DFT results

GeSH2 (space group Cm), neutral missing hydrogen atom (site 1 of 2), 36-atom simulation cell, with respect to the elemental phases by HSE06 hybrid DFT (remark: doubtful: it includes the strain energy of another functional's geometry) => energy of formation 1.14 eV
smirnite (Bi2TeO5), vanadium substituting for tellurium, site fraction 1/4 by HSE06+D3(BJ) (remark: doubtful) => theoretical maximum gap around the Fermi energy 2.465 eV [experiment: undoped Bi2TeO5 (Aem2): band gap = 3.21 eV]
CdZnSiO4 (space group Cm), antimony substituting for zinc (3-fold site), site fraction 1/4 by HSE06 hybrid DFT => substitutional energy 2.40 eV
Mg3TiRh4 (space group P4/mmm), Cu substituting for Rh, 1 in 16 by r2SCAN+D3(BJ) => substitutional energy 0.90 eV
SiN2 (space group Pa-3), F substituting for N, 1 in 16 by HSE06 hybrid DFT => length of lattice vector a 4.447 Å, ⟨dNN⟩ at the dopant site 1.906 Å, change in cell volume per atom 1.871 %
Ag2ZrCl6 (space group R-3), (0001) surface, t_film = 5.8 Å by HSE06 hybrid DFT => theoretical direct band gap 3.932 eV
Ta6RhNi (space group Pm-3) by r2SCAN meta-GGA => theoretical band gap 0.00 eV
In3Al4As5Sb2 (space group Cm), neutral antimony on the arsenic site (site 4 of 5), 42-atom supercell by GGA-PBEsol => theoretical energy of the lowest unoccupied state relative to the highest occupied state 0.199 eV
wolframite InTaO4 (space group P2/c) by HLE17 => theoretical maximum gap around the Fermi energy 3.937 eV, theoretical energy of the lowest unoccupied state relative to the highest occupied state 3.937 eV
MnPd (space group P4/mmm) by GGA-PBEsol (remark: not the ground state) => length of lattice vector a 2.925 Å, crystal density 9.309 g/cm3, average nearest-neighbour interatomic distance 2.666 Å, Pd–neighbour distance averaged over the 12 closest atoms 2.752 Å [experiment: a = 2.877, c = 3.585 Å (diffraction)]
Ni6SnTe2 (space group I4mm), (100) surface, t_film = 7.5 Å by GGA-PBEsol => theoretical band gap 0.00 eV
ScInGe2O7 (space group C2), yttrium substituting for scandium, site fraction 1/4 by r2SCAN meta-GGA => length of lattice vector a 6.699 Å, length of lattice vector b 8.772 Å, length of lattice vector c 4.913 Å, average distance from the impurity site to the 6 nearest atoms 2.302 Å, change in cell volume per atom 0.899 %
CaLaAgTe3 (space group Cmcm) by r2SCANh => theoretical band gap 1.69 eV
LaTiAlGe2 (space group I-4m2), neutral Ti vacancy, 25-atom cell, from the pure elements by GGA-PBEsol => energy of formation 1.46 eV
In3AlO6 (space group P-6m2) by r2SCAN+rVV10 => atomic volume 12.1 Å³ per atom
Sr8RhAu2 (space group C2/m), (110) surface, 7.6 Å film by r2SCAN meta-GGA => specific surface energy 0.48 J/m2
full-Heusler HfNi2Sn, (110) surface, t_film = 11.0 Å by HSE06 hybrid DFT => workfunction 4.17 eV
PdNb2S6 (space group C2/m), ultrathin sheet, thickness 1 layer by rev-vdW-DF2 => E_f -0.90 eV atom⁻¹
Ti3AlC (space group C2/m) by SG4 => electronic density of states near the Fermi level (within about 0.4 eV) 0.689 states/eV per atom
Sc6ZnSe5 (space group C2/m) by vdW-DF2 => electronic density of states near the Fermi level (within about 0.4 eV) 0.479 states/eV per atom
stannite Cu2CdGeSe4, arsenic substituting for selenium, site fraction 1/16 by r2SCAN meta-GGA => theoretical energy of the lowest unoccupied state relative to the highest occupied state 0.000 eV
BaPdP, film, in (11-20) orientation,, thickness: approx. 8 Å, indexing: ordered cell, substitution: La for outermost Ba by BEEF-vdW => workfunction 4.00 eV
SrIrIn2Ga2 (space group Pmma) by PET-OMat-S (machine-learned potential) => softest optical mode frequency at q = 0 (negative if unstable) 49.96 cm⁻¹
Co2AgCu (space group I4/mmm), (100) surface, t_film = 7.1 Å by vdW-DF => total magnetic moment per atom 0.89 μB/atom
CrMn3Te8 (space group R-3m), ultrathin sheet, 2 monolayers by HSE06 hybrid DFT => theoretical band gap 0.00 eV
La3MnGaSe7 (space group P63), chlorine substituting for selenium (site 2 of 3), site fraction 1/28 by r2SCAN+rVV10 (remark: not the ground state; doubtful: it includes the strain energy of another functional's geometry) => substitutional energy 0.06 eV
AgSbS2 (space group P2/c) by mTASK => harmonic mean of the directional hole effective masses 0.503 mₑ
Pd13Si2 (space group P-1), (010) surface, t_film = 12.0 Å by HSE06 hybrid DFT => electronic density of states near the Fermi level (within about 0.2 eV) 0.326 states/eV per atom
Ir2Ni, (001) film, about 12 Å thick ({110} on the underlying cubic axes), with Cu for the outermost Ir by GGA-PBEsol => average nearest-neighbour interatomic distance 2.522 Å, out-of-plane distance between the outermost atoms 10.08 Å, distance from a substituted site to the nearest host atom in the film 2.455 Å
CrSbS3 (space group Pnma), (001) surface, t_film = 6.3 Å by GGA-PBEsol => largest local spin magnetic moment μ_spin 2.749 μ_B
Ca2RhN2 (space group I4/mmm) by SCAN => electronic density of states near the Fermi level (within about 0.2 eV) 0.675 states/eV per atom
In5N2PAs2 (space group Cm), neutral missing arsenic atom (site 2 of 2), 30-atom simulation cell, with respect to the elemental phases by DFT-LDA (remark: doubtful: it includes the strain energy of another functional's geometry) => energy of formation 1.24 eV